First-principles data

PBEsol run on CaK₂Cl₄ (space group C2/m, #12) finished: static k value = 6.6
HLE17 run on MgP₂ (space group Pna2₁, #33) finished: hole effective mass (harmonic mean over directions) = 1.066 m_0
v2-sregTM run on W₂OF₈ (space group C2/m, #12) (remark: doubtful: the gap is so narrow that the bands may be crossed or inverted) finished: calculated E_gap = 0.08 eV
HSE06 run on InIrFeTi (space group F-43m, #216) finished: calculated E_gap = 1.09 eV
r²SCAN run on Zn₂Pd₂La₄BC (space group I4/mmm, #139), -2.4% axial strain in the [100] direction finished: calculated E_gap = 0.00 eV
PET-OMat-S (machine-learned potential) run on Ag8In (space group I4/mmm) finished: E_f = -0.04 eV/atom
HISS run on SnZnMn (space group P4/nmm, #129), at the lattice parameters of MnZnGe (remark: without LO-TO splitting) finished: highest optical phonon frequency at Γ = 255 cm⁻¹
r²SCAN run on Ta₂W₃C₅ (space group P-6m2, #187), at the lattice parameters of W₃Mo₂C₅ finished: basal-plane ρ_e-ph at room temperature = 19.58 micro-ohm cm, phonon-limited resistivity along the c axis at room temperature = 108.4 micro-ohm cm, electron-phonon coupling strength λ = 0.480, electron MFP at room temperature = 4.959 nm
rVV10 run on Bi2Te3-type indium sesquitelluride, +1.5% axial strain in the [11-20] direction finished: atomic volume = 32.4 A^3/atom [experiment: unstrained In2Te3 (F-43m): volume = 35.18 Å³/atom (diffraction)]
PBEsol run on ZrNb2C (space group Cmmm) finished: lowest q = 0 optical phonon frequency ν_opt (minus sign if imaginary) = 125.5 cm⁻¹
r²SCAN run on TaRuFeZn (space group F-43m) finished: E_f = -0.12 eV/atom
TM run on Ag3SO4F (space group P-43m), -1% uniaxial strain along [110] finished: strain-induced change in total energy = 0.112 meV per atom, uniaxial stress σ (positive in tension) = -0.213 GPa
N12 run on hexagonal WSi2 (space group P6222), +1.6% uniaxial strain along [11-20], other dimensions held finished: strain-induced change in total energy = 4.217 meV per atom, uniaxial stress σ (positive in tension) = 6.580 GPa
r²SCAN run on Cd₄HgSSe₄ (space group R3m, #160), at the lattice parameters of HgZn₄SSe₄ (remark: without LO-TO splitting) finished: highest optical phonon frequency at Γ = 349 cm⁻¹
CHGNet 0.3.0 (machine-learned potential) run on Ti6SeO5 (space group P-62m), -2% biaxial strain in the (10-10) plane finished: lowest q = 0 optical phonon frequency ν_opt (minus sign if imaginary) = 25.19 cm⁻¹
LDA run on Ta₄Zr₄SiGe₃ (space group Amm2, #38) (remark: doubtful: it includes the strain energy of another functional's geometry) finished: E_f = -0.72 eV/atom
PBEsol run on HfSn2 (space group I4/mmm) finished: calculated E_gap = 0.00 eV
r²SCAN run on ZnAl2Se4 (space group I-42m), -1% biaxial strain in the (110) plane finished: strain-induced change in total energy = 1.676 meV per atom, average in-plane normal stress (+ tensile, − compressive) = -1.139 GPa
r²SCAN run on PbGeO₄ (space group Pnc2, #30) finished: electron band mass = 0.15 m_0
r²SCAN run on GaIn₃Y₄Se₂ (space group Pm, #6), +1.6% axial strain in the [010] direction finished: lowest q = 0 optical phonon frequency ν_opt (minus sign if imaginary) = 57.62 cm⁻¹
PBEsol run on NiZr₃ (space group P4/mmm, #123) finished: Debye temperature from elastic constants = 317.1 K
HSE06 run on SnInCu (space group P4/nmm, #129) (remark: doubtful: it includes the strain energy of another functional's geometry) finished: E_f = -0.01 eV/atom
GW (G₀W₀@PBE) run on rock-salt barium monotelluride (space group Fm-3m, #225) finished: calculated E_gap = 2.48 eV
r²SCAN run on Mg₄SrRb (space group F-43m, #216), at the lattice parameters of BaSrMg₄ finished: mean nearest-neighbour (NN) spacing = 3.426 angstrom, mean bond length between the Rb site and its 16 nearest neighbours = 3.867 angstrom
MACE-MPA-0 (machine-learned potential) run on Al₅Cd (space group P-1, #2) (remark: doubtful; without LO-TO splitting) finished: highest optical phonon frequency at Γ = 243 cm⁻¹
LDA run on AlB2-type Zn₂Sc finished: E_f = -0.40 eV/atom
r²SCAN run on ordered GaP₀.₄Sb₀.₆ (space group I-4m2, #119), at the lattice parameters of Al₅P₂Sb₃ (remark: without LO-TO splitting) finished: highest optical phonon frequency at Γ = 333 cm⁻¹
r2SCAN0 run on AgZnAlTe3 (space group Cm) finished: calculated direct band gap = 2.477 eV
HSE06 run on RbAgO2 (space group Pmmm) finished: lowest q = 0 optical phonon frequency ν_opt (minus sign if imaginary) = 61.83 cm⁻¹
QSGW run on LiSiNO (space group Pmmn, #59) finished: calculated direct band gap = 6.907 eV
GW (G₀W₀@r2SCAN) run on Al₂Ga₃BP₆ (space group P3m1, #156) finished: calculated direct band gap = 1.615 eV
r²SCAN run on AlIn₅P₃As₃ (space group P3m1, #156) finished: electron band mass = 0.06 m_0